Formula; Symmetry; Case; Functional; Remark; Result; lab value
Tl5Te2Br; I4/mcm; neutral Br vacancy, 32-atom cell; SCAN+rVV10; doubtful; "net spin magnetisation per cell 0.192 μ_B; largest local magnetic moment (spin contribution) 0.006 μ_B"; -
CuBiS2; Fdd2; (0 1 0) facet, slab thickness = 9.7 Å; MACE-MPA-0+D3(BJ) (machine-learned potential); doubtful: the cells may differ in a second way, such as a distortion that only some of them made, so their differences needn't come from the stated change; surface energy γ 0.42 J m-2; -
PdRh2S4; I4_1/amd; point defect V_Rh[0], 28-site supercell; r2SCAN+rVV10; -; average DOS within approximately ±0.4 eV of the Fermi level 0.577 states/eV per atom; -
KCN6O2; P-1; -; HSE06; -; "lattice constant a 5.138 Å; b 7.007 Å; cell parameter along the c axis 8.623 Å; ρ 2.013 g/cm^3; average distance from each atom to its closest neighbor 1.437 Å; minimum atomic pair distance r_min 1.231 Å"; -
Mg2Ni3In3; P63/mcm; Si substituting for In, 1 in 12; LDA; doubtful: it includes the strain energy of another functional's geometry; substitutional energy -0.56 eV; -
In2GaAs2Sb; I-4m2; point defect Cd_In, 1-in-10 replacement; PBEsol; -; substitutional energy 0.49 eV; -
Ta3NbIr2Al6; P3m1; -; r2SCAN; -; "average DOS within approximately ±0.4 eV of the Fermi level 0.500 states/eV per atom; mixing energy relative to Ta2IrAl3 and Nb2IrAl3 in the P63/mmc structure 0.617 meV/atom"; -
AgCd2GaS4; Pmn21; Bi substituting for S (site 3 of 3), 1 in 16; HSE06; -; "calculated width of the largest electronic gap close to E_F 1.005 eV; calculated ε(lowest unoccupied) − ε(highest occupied) 1.005 eV; net spin magnetisation per cell 1 μ_B"; undoped AgCd2GaS4 (Pmn21): band gap = 2.15 eV (300 K)
alpha-cristobalite BeF2; P41212; (001) surface, 9.9 Å film; HSE06; -; surface energy γ 0.72 J m-2; -
RbSe3; P-1; -; evGW@r2SCAN; -; calculated band gap 2.86 eV; -
wurtzite InN; P6_3mc; point defect Ta_In, 1-in-18 replacement; HSE06; doubtful: it includes the strain energy of another functional's geometry; substitutional energy -1.52 eV; -
Nb3Al2C; P4_132; point defect Cr_Nb, 8.33% Cr substitution; r2SCAN; doubtful: the moment doesn't fit the electron count, so bands are partly filled on this k-mesh; "net spin magnetisation per cell 1.849 μ_B; largest local magnetic moment (spin contribution) 2.257 μ_B"; -
RaS2; C2/c; point defect As_S, 1-in-16 replacement; r2SCAN; -; substitutional energy 1.77 eV; -
tungstenite (WS2); P6_3/mmc; atomically thin sheet, layer count 1; rev-vdW-DF2; -; electron affinity χ 4.01 eV; WS2 (R3m): electron affinity = 3.62 eV (film, 1 layer, inverse photoemission with UPS)
TaIr; P4/mmm; (110) surface, 4.0 Å film; r2SCAN; -; average DOS within approximately ±0.2 eV of the Fermi level 1.046 states/eV per atom; -
Sr2SnO4; P42/ncm; Na substituting for Sn, 1 in 4; r2SCAN+D3(BJ)-ATM; -; substitutional energy 7.08 eV; -
beta-WP2; -; (1 0 0) facet, slab thickness = 9.5 Å; r2SCAN; -; "average distance from each atom to its closest neighbor 2.263 Å; film thickness (nucleus to nucleus) 8.182 Å; minimum atomic pair distance r_min 2.157 Å"; -
SrCa2Ga2; I4/mmm; -; HSE06; -; calculated band gap 0.00 eV; -
Ag3CuCo2Sn2; R-3m; point defect V_Sn[0], 32-site supercell; HSE06; -; "average DOS within approximately ±0.4 eV of the Fermi level 0.242 states/eV per atom; degree of spin polarisation around E_F -9.12 %; largest local magnetic moment (spin contribution) 1.973 μ_B"; -
Rh3S8; R-3; -; LDA; -; calculated band gap 0.00 eV; -
SnSeTe; Pnma; (0 1 0) facet, slab thickness = 4.0 Å; r2SCAN; doubtful; average DOS within approximately ±0.2 eV of the Fermi level 0.993 states/eV per atom; -
BaPd2GeAs; I4/mmm; (1 0 0) facet, slab thickness = 6.6 Å; HSE06; -; WF 3.58 eV; -
In3Se4; R-3m; point defect Sr_In (3-fold site), 1-in-12 replacement; rVV10; doubtful; substitutional energy -2.35 eV; -
Cu2ZnSnS4; I-42m; point defect Rh_Zn, 1-in-4 replacement; r2SCAN; doubtful: the run may have ended in a false, metastable or unconverged electronic or spin state; "lattice constant a 5.463 Å; cell parameter along the c axis 10.62 Å; avg. dopant–NN distance (4 neighbors) 2.283 Å; change in average atomic volume 0.013 %"; -
BaSrCrO4; P2_1/m; (0 1 0) facet, slab thickness = 14.4 Å; r2SCAN; -; electron affinity χ 2.42 eV; -
Al2NAs; P3m1; C substituting for N, 1 in 9; r2SCAN; -; average DOS within approximately ±0.4 eV of the Fermi level 0.104 states/eV per atom; -
Sr4Sn2SbP3; Cm; -; HSE06; -; mixing energy relative to Sr2SnSb2 and Sr2SnP2 in the Cmc21 structure 13.54 meV/atom; -
Cu2CdSiO4; Pmn21; -; r2SCAN; -; volume 11.9 Å3/atom; -
ScIn2N3; P-3m1; point defect Mg_Sc, 1-in-4 replacement; r2SCAN+D3(BJ); doubtful; "net spin magnetisation per cell 0.249 μ_B; largest local magnetic moment (spin contribution) 0.042 μ_B"; -
SrRuNiSi2; I-4m2; -; HSE06; -; average DOS within approximately ±0.4 eV of the Fermi level 0.266 states/eV per atom; -
Ba3Pt4Sn4; I-43m; -; PET-OMAD-S (machine-learned potential); -; "Voigt–Reuss–Hill shear modulus 21.88 GPa; polycrystalline Young's modulus (Hill) 59.38 GPa; elastic stiffness constant C11 104.5 GPa; elastic stiffness constant C12 51.67 GPa; elastic stiffness constant C44 19.28 GPa; Poisson's ratio (Hill) 0.357"; -
Al6N5P; P31m; point defect C_P, 1-in-6 replacement; PBEsol; -; substitutional energy 2.26 eV; -